Formula & Symmetry & expt. & Theory & Mean atomic volume [Å^3/atom] \\
\hline
K₂MgTiO₄ & I-4 & - & HSE06 & 16.3 \\
Ba₃Ta₅ReO₉(PO₄)₆ & P1 & - & r²SCAN & 13.8 \\
La₆VO₁₂ & R-3 & - & r²SCAN & 15.7 \\
Nb₃WIr₂Pt₆ & C2 & - & r²SCAN & 15.5 \\
Zn₂₀Ge₂Si₁₈AsN₃₉ & P1 & - & r²SCAN & 10.6 \\
As2O5 & C2/c & As2O5 (P212121): volume = 12.07 Å³/atom (diffraction) & HSE06 & 12.3 \\
Ti₃V₃Ni₁₆Si₇ & Fmm2 & - & r²SCAN & 11.6 \\
CsCa₃SiAs & P-42₁m & - & r²SCAN & 33.8 \\
Sb₂Si₂O₇ & P-1 & - & r²SCAN & 14.2 \\
K3Cu3P2 & R-3m & volume = 23.53 Å³/atom (diffraction) & r²SCAN & 23.1 \\
LuScTi₄Ni₈Pd₁₀ & P4mm & - & r²SCAN & 13.7 \\
Sc2ZrC2Bi2 & R-3m & - & r²SCAN+D4 & 20.0 \\
Pb3BiRu4O14 & C2 & - & r²SCAN & 12.6 \\
AlI3 & P21/c & volume = 41.17 Å³/atom (diffraction) & r²SCAN+rVV10 & 40.9 \\
orthorhombic Y₂W₃O₁₂ & - & - & r²SCAN+U & 21.1 \\
W2SeS3 & Cmce & - & r²SCAN & 19.8 \\
K₂TaNbO₆ & P-1 & - & r²SCAN & 16.2 \\
PtCd₃ & Pm-3m & - & r²SCAN & 18.5 \\
GdAg₂₄Rh₇F₄₈ & P-1 & - & r²SCAN & 14.0 \\
GeTa₂O₆ & Cc & - & r²SCAN & 12.7 \\
BaSrLaAlO₅ & Pbcm & - & HSE06 & 15.0 \\
Zr₂GeSiAsTe & P4/nmm & - & r²SCAN & 20.0 \\
Co₂AuSe₄ & Fd-3m & - & r²SCAN+rVV10 & 18.6 \\
Zr5TiMo12O47Se & Cm & - & r²SCAN+rVV10 & 15.6 \\
K₂NaSrCaY₃Mn₄O₁₆ & P-1 & - & r²SCAN & 12.1 \\
Gd₂Hf₂O₇ & Pmm2 & - & r²SCAN & 13.2 \\
YThO3I & P-3m1 & - & r²SCAN & 19.6 \\
GeO2 & Pa-3 & GeO2 (P42/mnm): volume = 9.26 Å³/atom (diffraction) & HSE06 & 8.6 \\
Ba6Mo5O20(BO3) & P-1 & - & r²SCAN+U & 17.0 \\
HfTi₂Mo₃C₆ & P6₃/mcm & - & r²SCAN & 10.5 \\
CsYO₂ & R-3m & - & r²SCAN+rVV10 & 18.2 \\
SrNb₂Se₄ & Cmm2 & - & r²SCAN+rVV10 & 23.8 \\